[r2SCAN] alpha-tin, P = 6 GPa (remark: without LO-TO splitting): highest optical phonon frequency at Γ = 216 cm⁻¹; vs experiment: Sn (alpha (diamond cubic), Fd-3m): highest zone-centre phonon 196.7 cm⁻¹ (film, 300 K, Raman mapping)
[PBE] cubic scandium indium boride (Sc₃InB) [Pm3̄m, #221], using the Sc₃InN cell parameters (remark: without LO-TO splitting): highest optical phonon frequency at Γ = 512 cm⁻¹